Simulation summary

r2SCAN meta-GGA gives rhombohedral V4Mo (space group R-3m, No. 166) a density of states within about 0.2 eV of the Fermi energy of 1.354 states/eV per atom.

r2SCAN+rVV10 predicts that triclinic C13H12Cl2N2OZn (space group P-1, No. 2) (remark: doubtful) has an average electron effective mass of 5.77 mₑ.

SOGGA predicts that L21 FeCo2Ge (-2% (110) biaxial strain) has an average v_F of 2.127 10⁵ m/s, a spin polarisation near the Fermi level of -67.82 %, a max. atomic spin moment m_s of 2.708 μ_B, an energy difference ΔE with respect to the unstrained lattice of 11.76 meV per atom and an average in-plane normal stress (+ tensile, − compressive) of -8.363 GPa.

r2SCAN meta-GGA gives monoclinic ordered Hg0.6Zn0.4Se (space group Cm, No. 8) (uniaxial strain ∥ [100]: +3%) an energy difference ΔE with respect to the unstrained lattice of 4.917 meV per atom and a uniaxial stress (+ tensile, − compressive) of 2.007 GPa.

r2SCAN meta-GGA gives zincblende cobalt mononitride a density of states within about 0.2 eV of the Fermi energy of 0.720 states/eV per atom and an average v_F of 5.006 10⁵ m/s.

r2SCAN+D3(BJ) gives 6R-tantalum diselenide (space group R3m, No. 160) (-1% (0001) biaxial strain) an a-axis length of 3.431 Å, a lattice constant c of 38.02 Å, a calculated density of 8.709 g/cm³, a mean distance to the closest neighbouring atom of 2.582 Å, a d_min(Se–first shell) of 2.580 Å and a distance from Se to its farthest first-shell neighbor of 2.587 Å. Experiment gives unstrained TaSe2 (6R, R3m) a = 3.46, c = 37.9 Å (phase reported at Ta excess x 0.03-0.25). Experiment gives unstrained TaSe2 (α) a density of 8.6 g/cm³.

vdW-DF-cx gives orthorhombic NaAlZr2O6 (space group Pmm2, No. 25) a computed VBM–CBM gap of 2.34 eV.

DFT (PBEsol) gives monoclinic Fe5Ga (space group C2/m, No. 12) (ferromagnetically ordered) a ΔE_f of -0.09 eV per atom.

DFT (PBEsol) gives Mo7RhNi2 (space group P3m1) (on the lattice of Ru7RhNi2) a density of states within about 0.2 eV of the Fermi energy of 0.940 states/eV per atom.

GFN1-xTB (tight binding) predicts that TaW3Se8 (space group P-6m2) (+1% uniaxial strain along [11-20]) has a computed VBM–CBM gap of 0.00 eV.

DFT-LDA gives tetragonal AgCuCdSiTe4 (space group I-4, No. 82) a ΔE_f of -0.11 eV per atom.

PET-OMat-S (machine-learned potential) gives hexagonal AuPb (space group P63/mmc, No. 194) an average volume per atom of 26.6 Å3/atom.

BEEF-vdW gives triclinic In2AlGaSe6 (space group P1, No. 1) (uniaxial strain ∥ [001]: +2.25%) an average electron effective mass of 0.17 mₑ.

DFT-LDA gives monoclinic MoIrNi (space group P21/m, No. 11) (-1.5% (001) biaxial strain) a computed VBM–CBM gap of 0.00 eV.

MACE-MPA-0 (machine-learned potential) gives HfPd2In (space group P4/mmm) (+0.8% biaxial strain in the (001) plane) an energy difference ΔE with respect to the unstrained lattice of 1.199 meV per atom and an average in-plane normal stress (+ tensile, − compressive) of 1.297 GPa.

HSE06+D3(BJ) gives monoclinic C2As2F12N2Te4 (space group P21/c, No. 14) (P = 8 GPa) (remark: doubtful: the cell isn't fully relaxed) an average electron effective mass of 0.75 mₑ.

optB86b-vdW gives cubic LiCu3 (space group Pm-3m, No. 221) (remark: doubtful: the k-mesh, or the interpolation on it, may be too coarse) a density of states within about 0.2 eV of the Fermi energy of 0.351 states/eV per atom and an average v_F of 7.655 10⁵ m/s.

r2SCAN meta-GGA predicts that hexagonal Ta2Nb2MoP5 (space group P-6m2, No. 187) has an a-axis length of 3.308 Å, a lattice constant c of 32.88 Å, a calculated density of 8.510 g/cm³, a mean distance to the closest neighbouring atom of 2.513 Å, a d_min(Ta–first shell) of 2.526 Å and a distance from Ta to its farthest first-shell neighbor of 2.534 Å.

r2SCAN meta-GGA predicts that monoclinic AuSn2Sb3 (space group Cc, No. 9) has a ΔE_f of -0.01 eV per atom.

PET-MAD-S 1.6 (machine-learned potential) predicts that hexagonal zirconium monotelluride (space group P-6m2, No. 187) (uniaxial strain ∥ [1-100]: +3%) has an average volume per atom of 24.7 Å3/atom. Experiment gives unstrained ZrTe (P-6m2) a volume of 23.68 Å³/atom (diffraction).

WC predicts that Nb2PtLi3 (space group Pmm2) (on the lattice of Nb2PtPd3) has a density of states within about 0.2 eV of the Fermi energy of 0.674 states/eV per atom.

PET-MAD-S 1.6 (machine-learned potential) gives monoclinic Sr6AsP2At3 (space group C2/c, No. 15) a ΔE_f of -1.63 eV per atom.

r2SCAN meta-GGA gives hexagonal La3O8 (space group P-62m, No. 189) an average volume per atom of 18.1 Å3/atom.

rVV10 predicts that tetragonal CH4N2Se (space group P-421m, No. 113) (+3% (001) biaxial strain) has an average volume per atom of 14.5 Å3/atom.

MACE-MPA-0 (machine-learned potential) predicts that monoclinic cuprous ferrite (space group C2/m, No. 12) (+2.4% (001) biaxial strain, out-of-plane dimension fixed) (remark: doubtful) has an energy difference ΔE with respect to the unstrained lattice of 10.99 meV per atom and an average in-plane normal stress (+ tensile, − compressive) of 5.787 GPa.

DFT (PBEsol) predicts that monoclinic TaW5 (space group C2/m, No. 12) (remark: without LO-TO splitting) has a top zone-centre optical mode of 218 cm^-1.

SevenNet-l3i5 (machine-learned potential) gives cubic Cs2LiMnCl6 (space group Fm-3m, No. 225) a bulk modulus K of 24 GPa.

DFT (PBEsol) gives trigonal PdNi8CuSn2 (space group P3m1, No. 156) a ΔE_f of -0.03 eV per atom.

r2SCAN-L predicts that monoclinic Cd2Sn3O8 (space group C2/m, No. 12) has an average electron effective mass of 0.23 mₑ.

OFR2 gives triclinic PbCd2ZnSe4 (space group P1, No. 1) (ordered P1 structure with 58% unlike-atom pairs) (remark: doubtful: it includes the strain energy of another functional's geometry) a ΔE_f of -0.59 eV per atom.

DFT-LDA gives monoclinic In2Ga4SeS5 (space group Cm, No. 8) (applied [010]–[100] shear of +5.4%) a computed direct band gap of 0.820 eV.

DFT-LDA predicts that orthorhombic AuS2Cl (space group C2221, No. 20) (uniaxial strain ∥ [100]: +1%) has an E_onset (α = 10 μm⁻¹) of 1.278 eV, a reflectance at 589 nm of 46.22 %, an index of refraction n for 589 nm light of 2.805, a 589 nm extinction coefficient of 2.527, an index of refraction n for 193 nm light of 1.958 and a 193 nm extinction coefficient of 1.451.